crystal, space group, case, theory, volume [Å³/atom], experimental value
HFeSe2, Cmcm, -, PET-OMat-S (machine-learned potential), 16.7, -
trigonal SnPtS₂Se₂, #156, -, r2SCAN+D3(BJ), 22.6, -
monoclinic Hf₂CN, #10, -, r²SCAN, 12.0, -
tetragonal Pb₂HfNbO₆, #123, -, GGA-PBE, 14.0, -
hexagonal Ti₃C₂Si, #194, (11-20)-plane biaxial strain: +1.5%, PET-MAD-S 1.6 (machine-learned potential), 12.3, unstrained Ti3C2Si (P63/mmc): volume = 12.06 Å³/atom (diffraction)
tetragonal Fe₂PtPd, #123, -, EAM (force field), 13.1, -
cubic Sc₃PbC, #221, -, PET-OMat-S (machine-learned potential), 19.0, -
Li6S2HI, C2, +3% biaxial strain in the (001) plane, GGA-PBEsol, 18.6, -
trigonal ordered Ga₀.₅Al₀.₅P, #156, (11-20)-plane biaxial strain: +2.4%, SevenNet-l3i5 (machine-learned potential), 21.5, -
trigonal Sc₂Ge₂Se₅, #164, -, rev-vdW-DF2, 23.5, -
trigonal ordered ZnSe₀.₅Te₀.₅, #156, (11-20)-plane biaxial strain: +0.75%, GGA-PBE, 26.8, -
H4FeO2Cl2, C2/m, -, AM05, 12.1, volume = 12.06 Å³/atom (diffraction)